Calculated properties

- Fe4CoCuNi2 (space group P4/mmm), superlattice with a 1 + 1 repeat: DFT-PBEsol D(E) averaged from about 0.4 eV below to about 0.4 eV above EF 0.990 states/eV per atom, electron spin polarization in an energy window around EF -44.22 %, largest single-site spin moment (m_max) 2.595 μB
- NiPd (space group P4/nmm), 2 + 2 superlattice: DFT-PBE D(E) averaged from about 0.4 eV below to about 0.4 eV above EF 1.415 states/eV per atom, electron spin polarization in an energy window around EF -54.47 %, largest single-site spin moment (m_max) 0.780 μB
- FePdNi2 (space group P4/mmm): DFT (LDA) D(E) averaged from about 0.4 eV below to about 0.4 eV above EF 1.033 states/eV per atom, electron spin polarization in an energy window around EF -61.24 %, largest single-site spin moment (m_max) 2.907 μB
- hcp Nb (space group P63/mmc): DFT-PBE D(E) averaged from about 0.4 eV below to about 0.4 eV above EF 1.372 states/eV per atom
- Sc2TaNbAuAg (space group Cm), superlattice with a 1 + 1 repeat: DFT-r2SCAN D(E) averaged from about 0.4 eV below to about 0.4 eV above EF 0.675 states/eV per atom
- TiVCo4Sn2 (space group P4/mmm), superlattice with a 1 + 1 repeat: DFT-PBEsol (remark: doubtful) D(E) averaged from about 0.4 eV below to about 0.4 eV above EF 0.729 states/eV per atom, electron spin polarization in an energy window around EF 23.93 %
- MoRe3 (space group P-6m2): WC D(E) averaged from about 0.4 eV below to about 0.4 eV above EF 1.003 states/eV per atom
- TiMo2RuCN (space group Imm2), superlattice with a 1 + 1 repeat: revPBE D(E) averaged from about 0.4 eV below to about 0.4 eV above EF 0.558 states/eV per atom
- Mn2Fe2Pt2CoNi (space group Pm), superlattice with a 1 + 1 repeat: DFT-PBEsol (remark: doubtful: the average over energy may be far from the value at the Fermi level itself, and can even change the other way) D(E) averaged from about 0.4 eV below to about 0.4 eV above EF 1.155 states/eV per atom
- WFe2Al (space group Fm-3m): DFT-PBE D(E) averaged from about 0.4 eV below to about 0.4 eV above EF 0.689 states/eV per atom, electron spin polarization in an energy window around EF 69.89 %, largest single-site spin moment (m_max) 0.519 μB
- LaThAg4 (space group P6/mmm), superlattice with a 1 + 1 repeat: DFT-r2SCAN D(E) averaged from about 0.4 eV below to about 0.4 eV above EF 0.757 states/eV per atom, Hill-averaged shear modulus GH 23.61 GPa, VRH Young's modulus 63.59 GPa, C11 123.2 GPa, C12 73.16 GPa, C13 51.59 GPa
- MnP-type PdGe (space group Pnma): DFT-PBEsol D(E) averaged from about 0.4 eV below to about 0.4 eV above EF 0.269 states/eV per atom
- Ga3PAsSb (space group P3m1): DFT-PBEsol D(E) averaged from about 0.4 eV below to about 0.4 eV above EF 0.051 states/eV per atom
- ErAu (space group Cmcm): DFT-PBEsol D(E) averaged from about 0.4 eV below to about 0.4 eV above EF 2.928 states/eV per atom, electron spin polarization in an energy window around EF -80.93 %, largest single-site spin moment (m_max) 2.489 μB
- TaNb3As2P2 (space group Pmm2): DFT-PBE D(E) averaged from about 0.4 eV below to about 0.4 eV above EF 0.242 states/eV per atom
- SrNaInHg (space group P4/nmm), superlattice with a 1 + 1 repeat: DFT-r2SCAN D(E) averaged from about 0.4 eV below to about 0.4 eV above EF 0.588 states/eV per atom
- Pd2NiPtGe4 (space group Pm), 2 + 2 superlattice: DFT-PBE D(E) averaged from about 0.4 eV below to about 0.4 eV above EF 0.284 states/eV per atom
- rock salt ZrN (space group Fm-3m): DFT-PBE D(E) averaged from about 0.4 eV below to about 0.4 eV above EF 0.336 states/eV per atom
- PdPtGeSi (space group Pmn21), superlattice with a 2 + 2 repeat: DFT-PBE D(E) averaged from about 0.4 eV below to about 0.4 eV above EF 0.261 states/eV per atom
- Ti3Al (space group P63/mmc): DFT (LDA) D(E) averaged from about 0.4 eV below to about 0.4 eV above EF 0.997 states/eV per atom
- AgAuNi2Pd2Sn2 (space group P3m1), 2 + 2 superlattice: DFT-PBEsol D(E) averaged from about 0.4 eV below to about 0.4 eV above EF 0.489 states/eV per atom
- GeSiCSn (space group P3m1): WC D(E) averaged from about 0.4 eV below to about 0.4 eV above EF 0.093 states/eV per atom
- TaNbC2 (space group P-6m2): DFT-PBE D(E) averaged from about 0.4 eV below to about 0.4 eV above EF 0.763 states/eV per atom
- CuPt-ordered In2AsSb: WC D(E) averaged from about 0.4 eV below to about 0.4 eV above EF 0.079 states/eV per atom
- Mn3Sn (space group P63/mmc): DFT-PBE D(E) averaged from about 0.4 eV below to about 0.4 eV above EF 1.065 states/eV per atom, electron spin polarization in an energy window around EF 16.57 %, largest single-site spin moment (m_max) 1.735 μB; vs measured: ordered moment = 2.54 μB (single crystal, for Mn, single-crystal neutron diffraction at 300 K)
- FeHgSb2 (space group P-3m1): DFT-PBE D(E) averaged from about 0.4 eV below to about 0.4 eV above EF 0.784 states/eV per atom, electron spin polarization in an energy window around EF -53.93 %, largest single-site spin moment (m_max) 1.331 μB
- L10 PdPt (space group P4/mmm), 1 + 1 superlattice: MS2 (remark: doubtful) D(E) averaged from about 0.4 eV below to about 0.4 eV above EF 1.413 states/eV per atom
- TiAu (space group P-3m1), 2 + 2 superlattice: DFT-PBE D(E) averaged from about 0.4 eV below to about 0.4 eV above EF 0.847 states/eV per atom
- TaNbCN (space group P3), superlattice with a 2 + 2 repeat: DFT-PBE D(E) averaged from about 0.4 eV below to about 0.4 eV above EF 0.325 states/eV per atom
- LiLaCdSbAs (space group Pmmm), superlattice with a 1 + 1 repeat: DFT-PBEsol D(E) averaged from about 0.4 eV below to about 0.4 eV above EF 0.370 states/eV per atom
- NbMoSe4 (space group Cm): optB88-vdW (remark: doubtful) D(E) averaged from about 0.4 eV below to about 0.4 eV above EF 0.515 states/eV per atom
- TaMoS4 (space group P-6m2): SCAN (remark: doubtful) D(E) averaged from about 0.4 eV below to about 0.4 eV above EF 0.318 states/eV per atom